Simulation summary

According to DFT (PBE), InGa2AsP2 (#99) has a density of 5.390 g/cm³, a mean distance to the nearest neighbour of 2.525 Å, a lattice constant a of 3.806 Å, a lattice constant c of 8.320 Å, a mean distance from In to its 6 nearest neighbours of 2.782 Å and a mean distance from Ga to its 6 nearest neighbours of 2.766 Å.
At the PET-OMat-S (machine-learned potential) level, the neutral S vacancy (VS) (4-fold site) in copper chromium disulfide (#160) (relative to the pure elements, supercell of 28 atoms) shows a formation energy of 3.5 eV.
At the PET-OMat-S+D3(BJ) (machine-learned potential) level, N-site C (CN) in silver nitrite (#44) (substituted fraction x = 1/8) (remark: doubtful: it relaxed to a cell whose proportions differ from the given one's by over 8%) shows a substitution energy of -1.1 eV.
At the vdW-DF-C09 level, a two-dimensional crystal of ordered Sn0.5Ge0.5SSe (#6) (2-layer-thick film) (remark: doubtful) shows an ionization potential of 5.9 eV.
According to DFT (PBE), a thin (110)-oriented layer of lithium iodide (thickness ≈ 11 Å) has an ionization potential of 5.8 eV.
According to DFT (r2SCAN), Hf2CSi (#26) has a theoretical band gap of 0.0 eV.
At the DFT (PBE) level, IrCo2(001) (#15) (6.3 Å thick film) shows a surface energy of 2.2 J/m2.
At the GFN1-xTB (tight binding) level, ordered Ga0.5Al0.5P0.25As0.75 (#38) shows a shear modulus (Hill average) of 30.92 GPa and a Young's modulus (Hill average) of 79.80 GPa.
At the DFT (PBE) level, the (100) surface of Sr2HfZrO6 (I4/m) (5.8 Å film) shows a mean distance to the nearest neighbour of 2.099 Å, a distance between the film's outermost nuclei of 4.773 Å and a shortest distance between two atoms of 1.924 Å.
According to DFT (PBEsol), the (100) surface of VO2(B) (C2/m) (5.7 Å film) has a density of states within about 0.4 eV of the Fermi level of 0.327 states/eV per atom, a spin polarisation near the Fermi level of 95.11 % and a largest spin moment on one atom of 1.038 μB.
When the (0001) surface of Ti (P63/mmc) is measured, the work function is 4.6 eV ((0001) face). According to DFT (r2SCAN), alpha-titanium(0001) (#194) (9.3 Å thick film) has a work function of 4.6 eV.
At the DFT (PBEsol) level, a thin (111)-oriented layer of gold (~12 Å thick, outermost Au replaced by Fe) shows a mean distance to the nearest neighbour of 2.696 Å.